crystal  symmetry  system  method  remark  result  observed
ordered In0.5Ga0.5Sb  P3m1  -  DFT-PBEsol  without LO-TO splitting  highest phonon wavenumber at q = 0 (without LO–TO splitting) 204 1/cm  -
chalcopyrite zinc silicon phosphide  -  -  PBE0@PBE  -  calculated minimum vertical band gap 2.600 eV  smallest direct gap = 2.96 eV (chalcopyrite, 298 K, at Gamma)
Sc4InAl3N8  C2/m  +0.5% uniaxial strain along [100]  DFT-PBE  -  electron effective mass m* 0.47 mₑ  -
lanthanum niobate (LaNbO4)  P-4m2  -  SevenNet-l3i5 (machine-learned potential)  -  formation energy from the elements -2.76 eV per atom  -
ZnMg2O3  C2/m  -  DFT-r2SCAN  -  mean atomic volume 9.4 Å3/atom  -
lithium bismuthide (Li3Bi)  P63/mmc  -  DFT (LDA)  -  elastic constant C33 73.71 GPa; elastic constant C44 15.28 GPa; Poisson's ratio (Voigt–Reuss–Hill average) 0.179; polycrystalline P-wave velocity 3.545 km s⁻¹; isotropic aggregate VS 2.217 km s⁻¹; Debye temperature from elastic wave velocities 269.0 K  -
TlCsHBr  P4mm  -  DFT-PBE  -  directionally averaged hole effective mass (harmonic mean) 0.779 mₑ  -
BiAgO2  C2/m  -  DFT-PBEsol  -  d_min(Ag–first shell) 2.020 Å; distance from silver to the furthest atom in its first coordination sphere 2.041 Å  -
InCoNi  P63/mmc  -  PW91  -  magnetization M 0.32 μ_B/atom  -
ordered Sc0.6Ga0.4N  C2/m  -  DFT-PBEsol  -  calculated minimum vertical band gap 1.427 eV  -
ST12 germanium  -  -  AM05  -  shear modulus (VRH average) 45.95 GPa; Young's modulus E in the Hill approximation 108.7 GPa; total energy per atom referenced to the hexagonal diamond (lonsdaleite) phase 95.25 meV/atom; Poisson's ratio (Voigt–Reuss–Hill average) 0.183; theoretical Vickers hardness (Hv, empirical model) 6.939 GPa  Ge (Fd-3m): shear modulus = 54.5 GPa (isotropic aggregate from single-crystal elastic data), Poisson's ratio = 0.28; Ge (diamond, Fd-3m): Young's modulus = 136 GPa (isotropic polycrystal average), Knoop hardness = 800 kgf/mm², or 7.85 GPa (298 K)
AlIn3Sc2N6  Fmmm  +1.5% shear deformation between [010] and [001]  DFT-PBE  doubtful: the k-points may have missed a band edge, or a crossing of bands  directionally averaged hole effective mass (harmonic mean) 0.604 mₑ  -
TlBr  -  sheet  DFT (LDA)  -  conduction band minimum below the vacuum level 2.59 eV  -
HfCoKF7  Cmcm  -  DFT-r2SCAN  -  calculated band gap on the k-point mesh, which may exceed the true gap (0 if below 0.1 eV) 1.72 eV  -
tin antimonide (SnSb)  P-6m2  constrained to the PbSb lattice  LAK  -  calculated band-gap energy 0.00 eV  unstrained SnSb (phase not stated): band gap = 0 eV (a metal, no gap)
Ta3NbIr4  I4/mmm  -  SevenNet-l3i5 (machine-learned potential)  -  lowest zone-center optical phonon frequency (negative if imaginary) 56.48 1/cm  -
germanium nitride (Ge3N4)  I-43d  -  MS2  doubtful: it includes the strain energy of another functional's geometry  energy relative to the P63/m phase 54.62 meV/atom  -
Fe6Ta7  R-3m  -  PET-OMat-S (machine-learned potential)  -  mean atomic volume 14.6 Å3/atom  -
cubic cesium lead bromide  -  under uniaxial strain of -1.5% in the [110] direction  DFT-PBEsol  doubtful: the result may have an error that comes from the set-up or the analysis  electron effective mass m* 0.20 mₑ  -
Sn2GeSiO8  Pmmm  -  DFT-r2SCAN  -  calculated band-gap energy 2.07 eV  -
Pb3Ta2O8  C2  -  DFT-PBE  doubtful: it includes the strain energy of another functional's geometry  formation energy from the elements -1.97 eV per atom  -
SnGeSb2Te5  Cm  +2% biaxial strain in the (010) plane  DFT-PBEsol  -  mean atomic volume 32.3 Å3/atom  -
SnGePbSiO8  Imm2  -  DFT-r2SCAN  -  formation energy from the elements -1.74 eV per atom  -
CSn5  P3m1  -  RPBE  -  mean atomic volume 31.2 Å3/atom  -
HfSTe  -  sheet, -0.5% biaxial strain in its plane  DFT-PBEsol  -  lowest zone-center optical phonon frequency (negative if imaginary) 92.14 1/cm  -
HgGeBr6  -  two-dimensional crystal  DFT-PBEsol  -  ionization potential 6.77 eV  -
Ca4PdO6  R-3c  -1.2% biaxial strain in the (0001) plane  DFT-r2SCAN  -  directionally averaged hole effective mass (harmonic mean) 1.910 mₑ; strain energy 2.852 meV/atom; mean in-plane normal stress in the tension-positive convention -2.745 GPa  -
PbSrHf2O6  P4mm  -  DFT-PBE  -  electron effective mass m* 0.50 mₑ  -
Nb3AsP2  Cm  -  PET-MAD-S 1.6 (machine-learned potential)  -  mean atomic volume 16.5 Å3/atom  -
SnCuPF  P4/mmm  -  CHGNet 0.3.0 (machine-learned potential)  -  shear modulus (VRH average) 14.44 GPa; Young's modulus E in the Hill approximation 40.57 GPa; elastic constant C11 71.93 GPa; elastic constant C12 57.17 GPa; elastic constant C13 50.95 GPa; elastic constant C33 238.2 GPa  -
cubic barium zirconate  Pm-3m  +3% (001) biaxial strain, out-of-plane dimension fixed  DFT-PBE  without LO-TO splitting  highest phonon wavenumber at q = 0 (without LO–TO splitting) 442 1/cm  unstrained BaZrO3 (cubic perovskite, Pm-3m): highest zone-centre phonon = 516 cm⁻¹ (single crystal, infrared reflectivity with Kramers-Kronig analysis)
NbHfSeSTe2  -  two-dimensional crystal  MACE-MPA-0 (machine-learned potential)  -  mean in-plane stiffness (2D Young's modulus) 47.97 N/m  -